Calculated properties

Bi6PbTe10 (No. 166)
functional: r²SCAN+rVV10
volume: 34.9 Å³/atom
experimental value: volume 33.75 Å³/atom (diffraction)

(CH4O)2(Br2) (No. 14)
functional: r²SCAN+D4
volume: 13.1 Å³/atom

ordered NiTe0.25Se0.75 (No. 25)
functional: r2SCAN meta-GGA
volume: 16.9 Å³/atom

F2KN3P2 (No. 157)
functional: r2SCAN meta-GGA
volume: 13.6 Å³/atom

RbLi4GaO4 (C2221)
functional: r2SCAN meta-GGA
volume: 11.7 Å³/atom

K2Pb(SO4)2 (R-3m)
functional: HSE06 hybrid DFT
volume: 14.4 Å³/atom
experimental value: volume 13.72 Å³/atom (diffraction)

C3N4 (P1)
functional: r²SCAN+rVV10
volume: 10.3 Å³/atom

Cr4FeNiS8 (No. 10)
functional: r2SCAN meta-GGA
volume: 16.4 Å³/atom

B2GaTi3 (No. 25)
functional: r2SCAN meta-GGA
volume: 12.2 Å³/atom

Y2Ni2In (Cmmm)
functional: DFT (PBE)
volume: 20.7 Å³/atom

BiLaPdSb (No. 129)
functional: r2SCAN meta-GGA
volume: 26.9 Å³/atom

CoO14Pa4Tm2 (No. 12)
functional: r²SCAN+U
volume: 12.4 Å³/atom